antiperovskite ZnFe3C by DFT-PBE -> volume 10.7 Å³/atom
MnRbF6 (P-1) by DFT-r2SCAN -> volume 14.8 Å³/atom
chalcopyrite FeAgSe2 by DFT-HSE06 -> volume 24.6 Å³/atom
distrontium silicide (P-62m) by DFT-PBE -> volume 33.6 Å³/atom [experimental value: Sr2Si (Pnma): volume = 33.35 Å³/atom (diffraction)]
MoScBa2O6 (Fm-3m) by DFT-PBE -> volume 13.9 Å³/atom
IrLuS (F-43m) by vdW-DF3-opt2 -> volume 19.4 Å³/atom
ThBe2Ge2 (I4/mmm) by DFT-r2SCAN -> volume 16.6 Å³/atom
Cu2S5 (P21) by r2SCAN+rVV10 -> volume 20.2 Å³/atom
barium metatantalate (Imma) by DFT-PBE -> volume 16.8 Å³/atom
U4ON3 (R-3m) by DFT-r2SCAN -> volume 14.7 Å³/atom
Be2Ni4KAs2 (P4/mmm) by DFT-r2SCAN -> volume 14.7 Å³/atom
CrPdKF6 (R3) by r2SCAN+U -> volume 14.8 Å³/atom
oxygen (C2/m) by r2SCAN+D4 -> volume 11.7 Å³/atom
HPC-bismuth trioxide by DFT-PBE -> volume 15.8 Å³/atom [experimental value: Bi2O3 (P-421c): volume = 16.91 Å³/atom (diffraction)]
Be3Cr2B (P63/mmc) by DFT-r2SCAN -> volume 8.2 Å³/atom
Ca2HfMoO6 (P21/c) by r2SCAN+U -> volume 12.3 Å³/atom
ordered Rb2.5Na0.5P (P-6m2) by LAK -> volume 36.7 Å³/atom
Cr2NaO4 (Imma) by r2SCAN+U -> volume 11.0 Å³/atom
α-chromium oxide hydroxide (R3m) by DFT-PBE -> volume 8.8 Å³/atom [experimental value: volume = 8.56 Å³/atom (300 K, diffraction)]
FrTlSn2Po6 (P1) by DFT-r2SCAN -> volume 44.4 Å³/atom
K3Pt10Ge6 (Immm) by DFT-r2SCAN -> volume 20.6 Å³/atom
ZrRuSi (Pnma) by DFT-r2SCAN -> volume 16.1 Å³/atom [experimental value: ZrRuSi (P-62m): volume = 15.78 Å³/atom (diffraction)]
ThCs2I6 (P-3m1) by DFT-PBE -> volume 52.3 Å³/atom
CrFeCsF6 (Imma) by r2SCAN+U -> volume 15.8 Å³/atom
KScV3O5 (Pm) by r2SCAN+U -> volume 11.5 Å³/atom
MnTh2As2O2 (P-4m2) by DFT-r2SCAN -> volume 19.7 Å³/atom
Cu2SiSe3 (Cc) by DFT-HSE06 -> volume 21.1 Å³/atom
SrAl2S4 (I-4) by DFT-PBE -> volume 24.9 Å³/atom
Mo3Cs2AsS2 (Amm2) by DFT-PBEsol -> volume 25.6 Å³/atom
perovskite cesium calcium fluoride by DFT-r2SCAN -> volume 18.4 Å³/atom
CrYbTeO6 (P-421m) by r2SCAN+U -> volume 11.8 Å³/atom
Ga3Ir3VTi2 (P63/mmc) by DFT-PBE -> volume 14.7 Å³/atom